Computed values

With r²SCAN+rVV10, we obtain for Ag2MgGeSe4 (space group I-4) a lattice thermal conductivity along a at 300 K by the Boltzmann equation in r2SCAN of 0.43 W/(m K), a lattice thermal conductivity along b at 300 K by the Boltzmann equation in r2SCAN of 0.43 W/(m K), a lattice thermal conductivity along c at 300 K by the Boltzmann equation in r2SCAN of 0.39 W/(m K), a free path beyond which half of the heat is carried at 300 K by the Boltzmann equation in r2SCAN of 2.3 nm, a mean lattice thermal conductivity with one isotope of each element at 300 K by the Boltzmann equation in r2SCAN of 0.42 W/(m K) and a share of the heat-carrying phonons' scattering that is by four-phonon collisions at 300 K by the Boltzmann equation in r2SCAN of 30.8 %.
Calculations on PrInTe2 (space group R-3m, #166) with r²SCAN+rVV10 (remark: without scattering by electrons) yield a lattice thermal conductivity along a at 300 K by the Boltzmann equation in r2SCAN of 1.39 W/(m K), a lattice thermal conductivity along b at 300 K by the Boltzmann equation in r2SCAN of 1.39 W/(m K), a lattice thermal conductivity along c at 300 K by the Boltzmann equation in r2SCAN of 1.12 W/(m K), a mean lattice thermal conductivity with one isotope of each element at 300 K by the Boltzmann equation in r2SCAN of 1.30 W/(m K) and a lattice thermal conductivity in its best direction at 300 K by the Boltzmann equation in r2SCAN of 1.39 W/(m K).
With r2SCAN, we obtain for kesterite-type CZGeS a lattice thermal conductivity along a at 300 K by the Boltzmann equation in r2SCAN of 8.29 W/(m K), a lattice thermal conductivity along b at 300 K by the Boltzmann equation in r2SCAN of 8.29 W/(m K), a lattice thermal conductivity along c at 300 K by the Boltzmann equation in r2SCAN of 8.15 W/(m K), a free path beyond which half of the heat is carried at 300 K by the Boltzmann equation in r2SCAN of 155.0 nm, a mean lattice thermal conductivity with one isotope of each element at 300 K by the Boltzmann equation in r2SCAN of 8.32 W/(m K) and a share of the heat-carrying phonons' scattering that is by four-phonon collisions at 300 K by the Boltzmann equation in r2SCAN of 13.0 %.
With r2SCAN, we obtain for CuIn2PS2 (space group I-4m2, #119) a lattice thermal conductivity along a at 300 K by the Boltzmann equation in r2SCAN of 8.70 W/(m K), a lattice thermal conductivity along b at 300 K by the Boltzmann equation in r2SCAN of 8.70 W/(m K), a lattice thermal conductivity along c at 300 K by the Boltzmann equation in r2SCAN of 6.58 W/(m K), a free path beyond which half of the heat is carried at 300 K by the Boltzmann equation in r2SCAN of 166.2 nm, a mean lattice thermal conductivity with one isotope of each element at 300 K by the Boltzmann equation in r2SCAN of 8.02 W/(m K) and a share of the heat-carrying phonons' scattering that is by four-phonon collisions at 300 K by the Boltzmann equation in r2SCAN of 20.4 %.
Calculations on La3Ge2Cl (space group Immm, #71) with r2SCAN (remark: without scattering by electrons; metallic, and in good metals electrons carry most of the heat; the lattice part leaves out scattering by electrons, so may be too high) yield a lattice thermal conductivity along a at 300 K by the Boltzmann equation in r2SCAN of 6.74 W/(m K), a lattice thermal conductivity along b at 300 K by the Boltzmann equation in r2SCAN of 8.02 W/(m K), a lattice thermal conductivity along c at 300 K by the Boltzmann equation in r2SCAN of 3.98 W/(m K), a mean lattice thermal conductivity with one isotope of each element at 300 K by the Boltzmann equation in r2SCAN of 6.31 W/(m K) and a lattice thermal conductivity in its best direction at 300 K by the Boltzmann equation in r2SCAN of 8.02 W/(m K).
Calculations on Cu2CdSiTe3S (space group Cm, #8) with r2SCAN yield a lattice thermal conductivity along a at 300 K by the Boltzmann equation in r2SCAN of 3.98 W/(m K), a lattice thermal conductivity along b at 300 K by the Boltzmann equation in r2SCAN of 3.58 W/(m K), a lattice thermal conductivity along c at 300 K by the Boltzmann equation in r2SCAN of 3.60 W/(m K), a free path beyond which half of the heat is carried at 300 K by the Boltzmann equation in r2SCAN of 138.1 nm, a mean lattice thermal conductivity with one isotope of each element at 300 K by the Boltzmann equation in r2SCAN of 3.61 W/(m K) and a share of the heat-carrying phonons' scattering that is by four-phonon collisions at 300 K by the Boltzmann equation in r2SCAN of 12.8 %.
Calculations on NiNbO4 (space group I41md) with r2SCAN (remark: without scattering by spins) yield a lattice thermal conductivity along a at 300 K by the Boltzmann equation in r2SCAN of 5.25 W/(m K), a lattice thermal conductivity along b at 300 K by the Boltzmann equation in r2SCAN of 5.25 W/(m K), a lattice thermal conductivity along c at 300 K by the Boltzmann equation in r2SCAN of 7.01 W/(m K), a mean lattice thermal conductivity with one isotope of each element at 300 K by the Boltzmann equation in r2SCAN of 5.86 W/(m K) and a lattice thermal conductivity in its best direction at 300 K by the Boltzmann equation in r2SCAN of 7.01 W/(m K).
Calculations on ZnGaON (space group Pmc2_1, #26) with r2SCAN yield a lattice thermal conductivity along a at 300 K by the Boltzmann equation in r2SCAN of 43.23 W/(m K), a lattice thermal conductivity along b at 300 K by the Boltzmann equation in r2SCAN of 32.28 W/(m K), a lattice thermal conductivity along c at 300 K by the Boltzmann equation in r2SCAN of 39.21 W/(m K), a free path beyond which half of the heat is carried at 300 K by the Boltzmann equation in r2SCAN of 218.8 nm, a mean lattice thermal conductivity with one isotope of each element at 300 K by the Boltzmann equation in r2SCAN of 39.95 W/(m K) and a share of the heat-carrying phonons' scattering that is by four-phonon collisions at 300 K by the Boltzmann equation in r2SCAN of 7.0 %.
With r2SCAN, we obtain for AgInGeSe4 (space group I-4) a lattice thermal conductivity along a at 300 K by the Boltzmann equation in r2SCAN of 2.18 W/(m K), a lattice thermal conductivity along b at 300 K by the Boltzmann equation in r2SCAN of 2.18 W/(m K), a lattice thermal conductivity along c at 300 K by the Boltzmann equation in r2SCAN of 2.07 W/(m K), a free path beyond which half of the heat is carried at 300 K by the Boltzmann equation in r2SCAN of 77.6 nm, a mean lattice thermal conductivity with one isotope of each element at 300 K by the Boltzmann equation in r2SCAN of 2.16 W/(m K) and a share of the heat-carrying phonons' scattering that is by four-phonon collisions at 300 K by the Boltzmann equation in r2SCAN of 16.2 %.
Calculations on AgZn2InPo4 (space group I-42m, #121) with r2SCAN (remark: without scattering by electrons) yield a lattice thermal conductivity along a at 300 K by the Boltzmann equation in r2SCAN of 2.06 W/(m K), a lattice thermal conductivity along b at 300 K by the Boltzmann equation in r2SCAN of 2.06 W/(m K), a lattice thermal conductivity along c at 300 K by the Boltzmann equation in r2SCAN of 1.79 W/(m K), a mean lattice thermal conductivity with one isotope of each element at 300 K by the Boltzmann equation in r2SCAN of 1.98 W/(m K) and a lattice thermal conductivity in its best direction at 300 K by the Boltzmann equation in r2SCAN of 2.06 W/(m K).
Calculations on Ag3Hg2In3Te8 (space group P-4, #81) with r²SCAN+rVV10 yield a lattice thermal conductivity along a at 300 K by the Boltzmann equation in r2SCAN of 0.74 W/(m K), a lattice thermal conductivity along b at 300 K by the Boltzmann equation in r2SCAN of 0.74 W/(m K), a lattice thermal conductivity along c at 300 K by the Boltzmann equation in r2SCAN of 0.56 W/(m K), a free path beyond which half of the heat is carried at 300 K by the Boltzmann equation in r2SCAN of 25.8 nm, a mean lattice thermal conductivity with one isotope of each element at 300 K by the Boltzmann equation in r2SCAN of 0.68 W/(m K) and a share of the heat-carrying phonons' scattering that is by four-phonon collisions at 300 K by the Boltzmann equation in r2SCAN of 33.9 %.
With r²SCAN+rVV10, we obtain for TlSe-type thallium indium sulfide a lattice thermal conductivity along a at 300 K by the Boltzmann equation in r2SCAN of 0.41 W/(m K), a lattice thermal conductivity along b at 300 K by the Boltzmann equation in r2SCAN of 0.41 W/(m K), a lattice thermal conductivity along c at 300 K by the Boltzmann equation in r2SCAN of 2.07 W/(m K), a free path beyond which half of the heat is carried at 300 K by the Boltzmann equation in r2SCAN of 5.0 nm, a mean lattice thermal conductivity with one isotope of each element at 300 K by the Boltzmann equation in r2SCAN of 0.96 W/(m K) and a share of the heat-carrying phonons' scattering that is by four-phonon collisions at 300 K by the Boltzmann equation in r2SCAN of 36.6 %.
With r²SCAN+rVV10, we obtain for Ga2AlSb3 (space group I-4m2) a lattice thermal conductivity along a at 300 K by the Boltzmann equation in r2SCAN of 39.97 W/(m K), a lattice thermal conductivity along b at 300 K by the Boltzmann equation in r2SCAN of 39.97 W/(m K), a lattice thermal conductivity along c at 300 K by the Boltzmann equation in r2SCAN of 28.78 W/(m K), a free path beyond which half of the heat is carried at 300 K by the Boltzmann equation in r2SCAN of 1008.5 nm, a mean lattice thermal conductivity with one isotope of each element at 300 K by the Boltzmann equation in r2SCAN of 36.99 W/(m K) and a share of the heat-carrying phonons' scattering that is by four-phonon collisions in r2SCAN with dispersion forces at 300 K of 22.8 %.
With r2SCAN, we obtain for Cu3In2GaSe6 (space group C2) a lattice thermal conductivity along a at 300 K by the Boltzmann equation in r2SCAN of 5.40 W/(m K), a lattice thermal conductivity along b at 300 K by the Boltzmann equation in r2SCAN of 5.76 W/(m K), a lattice thermal conductivity along c at 300 K by the Boltzmann equation in r2SCAN of 5.63 W/(m K), a free path beyond which half of the heat is carried at 300 K by the Boltzmann equation in r2SCAN of 221.2 nm, a mean lattice thermal conductivity with one isotope of each element at 300 K by the Boltzmann equation in r2SCAN of 5.62 W/(m K) and a share of the heat-carrying phonons' scattering that is by four-phonon collisions at 300 K by the Boltzmann equation in r2SCAN of 16.0 %.
With r²SCAN+rVV10, we obtain for CuAlSnSe4 (space group I-4) a lattice thermal conductivity along a at 300 K by the Boltzmann equation in r2SCAN of 4.62 W/(m K), a lattice thermal conductivity along b at 300 K by the Boltzmann equation in r2SCAN of 4.62 W/(m K), a lattice thermal conductivity along c at 300 K by the Boltzmann equation in r2SCAN of 5.97 W/(m K), a free path beyond which half of the heat is carried at 300 K by the Boltzmann equation in r2SCAN of 95.6 nm, a mean lattice thermal conductivity with one isotope of each element at 300 K by the Boltzmann equation in r2SCAN of 5.16 W/(m K) and a share of the heat-carrying phonons' scattering that is by four-phonon collisions at 300 K by the Boltzmann equation in r2SCAN of 10.2 %.
With r²SCAN+rVV10, we obtain for CrTeBr (space group Pmmn, #59) (remark: without scattering by electrons or spins; metallic, and in good metals electrons carry most of the heat; the lattice part leaves out scattering by electrons, so may be too high) a lattice thermal conductivity along a at 300 K by the Boltzmann equation in r2SCAN of 13.02 W/(m K), a lattice thermal conductivity along b at 300 K by the Boltzmann equation in r2SCAN of 6.68 W/(m K), a lattice thermal conductivity along c at 300 K by the Boltzmann equation in r2SCAN of 0.95 W/(m K), a mean lattice thermal conductivity with one isotope of each element at 300 K by the Boltzmann equation in r2SCAN of 7.08 W/(m K) and a lattice thermal conductivity in r2SCAN with dispersion forces at 300 K in the best direction of 13.0 W/(m K).
Calculations on Ag2HgSiTe4 (space group I-42m, #121) with r²SCAN+rVV10 yield a lattice thermal conductivity along a at 300 K by the Boltzmann equation in r2SCAN of 0.48 W/(m K), a lattice thermal conductivity along b at 300 K by the Boltzmann equation in r2SCAN of 0.48 W/(m K), a lattice thermal conductivity along c at 300 K by the Boltzmann equation in r2SCAN of 0.40 W/(m K), a free path beyond which half of the heat is carried at 300 K by the Boltzmann equation in r2SCAN of 12.9 nm, a mean lattice thermal conductivity with one isotope of each element at 300 K by the Boltzmann equation in r2SCAN of 0.45 W/(m K) and a share of the heat-carrying phonons' scattering that is by four-phonon collisions at 300 K by the Boltzmann equation in r2SCAN of 38.0 %.
Calculations on barium zinc oxide (space group P3_121, #152) with r2SCAN yield a lattice thermal conductivity along a at 300 K by the Boltzmann equation in r2SCAN of 2.75 W/(m K), a lattice thermal conductivity along b at 300 K by the Boltzmann equation in r2SCAN of 2.75 W/(m K), a lattice thermal conductivity along c at 300 K by the Boltzmann equation in r2SCAN of 3.16 W/(m K), a free path beyond which half of the heat is carried at 300 K by the Boltzmann equation in r2SCAN of 41.0 nm, a mean lattice thermal conductivity with one isotope of each element at 300 K by the Boltzmann equation in r2SCAN of 2.90 W/(m K) and a share of the heat-carrying phonons' scattering that is by four-phonon collisions at 300 K by the Boltzmann equation in r2SCAN of 9.6 %.
With r²SCAN+rVV10, we obtain for Ca2SeBr2 (space group P-3m1, #164) a lattice thermal conductivity along a at 300 K by the Boltzmann equation in r2SCAN of 5.35 W/(m K), a lattice thermal conductivity along b at 300 K by the Boltzmann equation in r2SCAN of 5.35 W/(m K), a lattice thermal conductivity along c at 300 K by the Boltzmann equation in r2SCAN of 1.00 W/(m K), a free path beyond which half of the heat is carried at 300 K by the Boltzmann equation in r2SCAN of 31.5 nm, a mean lattice thermal conductivity with one isotope of each element at 300 K by the Boltzmann equation in r2SCAN of 3.97 W/(m K) and a share of the heat-carrying phonons' scattering that is by four-phonon collisions at 300 K by the Boltzmann equation in r2SCAN of 8.6 %.
Calculations on MgGaF5 (space group C2221) with r2SCAN yield a lattice thermal conductivity along a at 300 K by the Boltzmann equation in r2SCAN of 5.63 W/(m K), a lattice thermal conductivity along b at 300 K by the Boltzmann equation in r2SCAN of 5.26 W/(m K), a lattice thermal conductivity along c at 300 K by the Boltzmann equation in r2SCAN of 6.96 W/(m K), a free path beyond which half of the heat is carried at 300 K by the Boltzmann equation in r2SCAN of 37.4 nm, a mean lattice thermal conductivity with one isotope of each element at 300 K by the Boltzmann equation in r2SCAN of 5.97 W/(m K) and a share of the heat-carrying phonons' scattering that is by four-phonon collisions at 300 K by the Boltzmann equation in r2SCAN of 5.7 %.
With r2SCAN, we obtain for Ca3Ga2P4 (space group C2/c, #15) a lattice thermal conductivity along a at 300 K by the Boltzmann equation in r2SCAN of 2.21 W/(m K), a lattice thermal conductivity along b at 300 K by the Boltzmann equation in r2SCAN of 2.24 W/(m K), a lattice thermal conductivity along c at 300 K by the Boltzmann equation in r2SCAN of 1.90 W/(m K), a free path beyond which half of the heat is carried at 300 K by the Boltzmann equation in r2SCAN of 30.6 nm, a mean lattice thermal conductivity with one isotope of each element at 300 K by the Boltzmann equation in r2SCAN of 2.12 W/(m K) and a share of the heat-carrying phonons' scattering that is by four-phonon collisions at 300 K by the Boltzmann equation in r2SCAN of 14.3 %.
Calculations on Mg4ZnS5 (space group R3m, #160) with r²SCAN+rVV10 yield a lattice thermal conductivity along a at 300 K by the Boltzmann equation in r2SCAN of 20.36 W/(m K), a lattice thermal conductivity along b at 300 K by the Boltzmann equation in r2SCAN of 20.36 W/(m K), a lattice thermal conductivity along c at 300 K by the Boltzmann equation in r2SCAN of 10.66 W/(m K), a free path beyond which half of the heat is carried at 300 K by the Boltzmann equation in r2SCAN of 56.1 nm, a mean lattice thermal conductivity with one isotope of each element at 300 K by the Boltzmann equation in r2SCAN of 17.90 W/(m K) and a share of the heat-carrying phonons' scattering that is by four-phonon collisions at 300 K by the Boltzmann equation in r2SCAN of 10.3 %.
Calculations on Hg2Sn2Sb3As (space group C2, #5) with r²SCAN+rVV10 (remark: without scattering by electrons; metallic, and in good metals electrons carry most of the heat; the lattice part leaves out scattering by electrons, so may be too high) yield a lattice thermal conductivity along a at 300 K by the Boltzmann equation in r2SCAN of 0.80 W/(m K), a lattice thermal conductivity along b at 300 K by the Boltzmann equation in r2SCAN of 0.79 W/(m K), a lattice thermal conductivity along c at 300 K by the Boltzmann equation in r2SCAN of 0.83 W/(m K), a mean lattice thermal conductivity with one isotope of each element at 300 K by the Boltzmann equation in r2SCAN of 0.79 W/(m K) and a lattice thermal conductivity in its best direction at 300 K by the Boltzmann equation in r2SCAN of 0.85 W/(m K).
With r²SCAN+rVV10, we obtain for Cu2MgSnTe4 (space group I-42m, #121) a lattice thermal conductivity along a at 300 K by the Boltzmann equation in r2SCAN of 6.46 W/(m K), a lattice thermal conductivity along b at 300 K by the Boltzmann equation in r2SCAN of 6.46 W/(m K), a lattice thermal conductivity along c at 300 K by the Boltzmann equation in r2SCAN of 5.08 W/(m K), a free path beyond which half of the heat is carried at 300 K by the Boltzmann equation in r2SCAN of 109.2 nm, a mean lattice thermal conductivity with one isotope of each element at 300 K by the Boltzmann equation in r2SCAN of 6.11 W/(m K) and a share of the heat-carrying phonons' scattering that is by four-phonon collisions in r2SCAN with dispersion forces at 300 K of 17.9 %.
Calculations on SrSn2P2 (space group R-3m) with r2SCAN (remark: without scattering by electrons) yield a lattice thermal conductivity along a at 300 K by the Boltzmann equation in r2SCAN of 7.66 W/(m K), a lattice thermal conductivity along b at 300 K by the Boltzmann equation in r2SCAN of 7.66 W/(m K), a lattice thermal conductivity along c at 300 K by the Boltzmann equation in r2SCAN of 3.71 W/(m K), a mean lattice thermal conductivity with one isotope of each element at 300 K by the Boltzmann equation in r2SCAN of 6.81 W/(m K) and a lattice thermal conductivity in its best direction at 300 K by the Boltzmann equation in r2SCAN of 7.66 W/(m K).
With r2SCAN, we obtain for Mg2InPN4 (space group Pmn21) a lattice thermal conductivity along a at 300 K by the Boltzmann equation in r2SCAN of 33.08 W/(m K), a lattice thermal conductivity along b at 300 K by the Boltzmann equation in r2SCAN of 25.04 W/(m K), a lattice thermal conductivity along c at 300 K by the Boltzmann equation in r2SCAN of 33.71 W/(m K), a free path beyond which half of the heat is carried at 300 K by the Boltzmann equation in r2SCAN of 359.2 nm, a mean lattice thermal conductivity with one isotope of each element at 300 K by the Boltzmann equation in r2SCAN of 31.18 W/(m K) and a share of the heat-carrying phonons' scattering that is by four-phonon collisions at 300 K by the Boltzmann equation in r2SCAN of 2.2 %.
With r2SCAN, we obtain for NaInS2 (space group R-3m, #166) a lattice thermal conductivity along a at 300 K by the Boltzmann equation in r2SCAN of 3.36 W/(m K), a lattice thermal conductivity along b at 300 K by the Boltzmann equation in r2SCAN of 3.36 W/(m K), a lattice thermal conductivity along c at 300 K by the Boltzmann equation in r2SCAN of 1.89 W/(m K), a free path beyond which half of the heat is carried at 300 K by the Boltzmann equation in r2SCAN of 11.9 nm, a mean lattice thermal conductivity with one isotope of each element at 300 K by the Boltzmann equation in r2SCAN of 2.87 W/(m K) and a share of the heat-carrying phonons' scattering that is by four-phonon collisions at 300 K by the Boltzmann equation in r2SCAN of 9.5 %.
Calculations on chalcopyrite copper gallium ditelluride with r2SCAN yield a lattice thermal conductivity along a at 300 K by the Boltzmann equation in r2SCAN of 11.86 W/(m K), a lattice thermal conductivity along b at 300 K by the Boltzmann equation in r2SCAN of 11.86 W/(m K), a lattice thermal conductivity along c at 300 K by the Boltzmann equation in r2SCAN of 11.82 W/(m K), a free path beyond which half of the heat is carried at 300 K by the Boltzmann equation in r2SCAN of 175.7 nm, a mean lattice thermal conductivity with one isotope of each element at 300 K by the Boltzmann equation in r2SCAN of 12.09 W/(m K) and a share of the heat-carrying phonons' scattering that is by four-phonon collisions at 300 K by the Boltzmann equation in r2SCAN of 14.9 %. In experiments on it, the thermal conductivity is 7.4 W/(m K) (300 K) and the thermal conductivity is 5.5 W/(m K) (polycrystal, 97% dense, 300 K, absolute steady-state method).
With r2SCAN, we obtain for hexagonal tungsten silicide a lattice thermal conductivity along a at 300 K by the Boltzmann equation in r2SCAN of 12.61 W/(m K), a lattice thermal conductivity along b at 300 K by the Boltzmann equation in r2SCAN of 12.61 W/(m K), a lattice thermal conductivity along c at 300 K by the Boltzmann equation in r2SCAN of 17.89 W/(m K), a free path beyond which half of the heat is carried at 300 K by the Boltzmann equation in r2SCAN of 72.6 nm, a mean lattice thermal conductivity with one isotope of each element at 300 K by the Boltzmann equation in r2SCAN of 14.61 W/(m K) and a share of the heat-carrying phonons' scattering that is by four-phonon collisions at 300 K by the Boltzmann equation in r2SCAN of 1.8 %. When WSi2 (tetragonal, I4/mmm) is measured, the thermal conductivity is 0.48 W/(cm K) and the thermal conductivity is 45 W/(m K).
With r²SCAN+rVV10, we obtain for CdSbS2Br (space group C2/m) a lattice thermal conductivity along a at 300 K by the Boltzmann equation in r2SCAN of 0.75 W/(m K), a lattice thermal conductivity along b at 300 K by the Boltzmann equation in r2SCAN of 1.65 W/(m K), a lattice thermal conductivity along c at 300 K by the Boltzmann equation in r2SCAN of 0.70 W/(m K), a free path beyond which half of the heat is carried at 300 K by the Boltzmann equation in r2SCAN of 8.0 nm, a mean lattice thermal conductivity with one isotope of each element at 300 K by the Boltzmann equation in r2SCAN of 1.04 W/(m K) and a share of the heat-carrying phonons' scattering that is by four-phonon collisions at 300 K by the Boltzmann equation in r2SCAN of 15.3 %.
With r²SCAN+rVV10, we obtain for tetragonal TlSe (space group I4/mcm) a lattice thermal conductivity along a at 300 K by the Boltzmann equation in r2SCAN of 0.37 W/(m K), a lattice thermal conductivity along b at 300 K by the Boltzmann equation in r2SCAN of 0.37 W/(m K), a lattice thermal conductivity along c at 300 K by the Boltzmann equation in r2SCAN of 0.95 W/(m K), a free path beyond which half of the heat is carried at 300 K by the Boltzmann equation in r2SCAN of 3.5 nm, a mean lattice thermal conductivity with one isotope of each element at 300 K by the Boltzmann equation in r2SCAN of 0.57 W/(m K) and a share of the heat-carrying phonons' scattering that is by four-phonon collisions at 300 K by the Boltzmann equation in r2SCAN of 33.3 %. Measurements on it find a thermal conductivity of 0.5 W/(m K) (300 K) and a thermal conductivity of 0.62 W/(m K) (295 K, less the electrons' part, lattice part).
Calculations on MgCd2ZnTe4 (space group I-4, #82) with r²SCAN+rVV10 yield a lattice thermal conductivity along a at 300 K by the Boltzmann equation in r2SCAN of 4.73 W/(m K), a lattice thermal conductivity along b at 300 K by the Boltzmann equation in r2SCAN of 4.73 W/(m K), a lattice thermal conductivity along c at 300 K by the Boltzmann equation in r2SCAN of 4.38 W/(m K), a free path beyond which half of the heat is carried at 300 K by the Boltzmann equation in r2SCAN of 202.8 nm, a mean lattice thermal conductivity with one isotope of each element at 300 K by the Boltzmann equation in r2SCAN of 4.68 W/(m K) and a share of the heat-carrying phonons' scattering that is by four-phonon collisions at 300 K by the Boltzmann equation in r2SCAN of 22.0 %.